Calculated properties

2H-tin disulfide [P3̄m1, #164] by r2SCAN+D3, under hydrostatic pressure -> bulk modulus 25 GPa [observed: bulk modulus = 27.9 GPa]
beta-NaFeO2-type lithium gallium selenide by AM05 -> volume 24 Å³ per atom [observed: volume = 22.98 Å³/atom (diffraction)]
BaFe12O19 [P63/mmc] by PBE0 -> energy of formation -1.9 eV per atom
thio-LISICON Li₄GeS₄ by HSE -> energy of formation -1.2 eV per atom